Computed values

Sr2CuSbO6 (space group I4/m, #87) | r²SCAN | average volume per atom: 12.2 Å³/atom
BaSr2Br6 (space group I4/mmm) | r2SCAN+rVV10 | average volume per atom: 34.6 Å³/atom
kermesite (Sb2OS2) (space group P-1) | r2SCAN+D4 | average volume per atom: 22.5 Å³/atom [experimental value: volume = 22.01 Å³/atom (diffraction)]
CrV2O5 (space group Cc, #9) | r²SCAN | average volume per atom: 10.1 Å³/atom
ThNpF9 (space group P422, #89) | r²SCAN | average volume per atom: 12.5 Å³/atom
RbFe3O5 (space group P-1, #2) | r²SCAN | average volume per atom: 12.4 Å³/atom
KMgP (space group P4/nmm, #129) | PBE | average volume per atom: 25.4 Å³/atom
HgIn2Se4 (space group P3m1, #156) | r2SCAN+rVV10 | average volume per atom: 28.0 Å³/atom [experimental value: HgIn2Se4 (I-4): volume = 28.00 Å³/atom (diffraction)]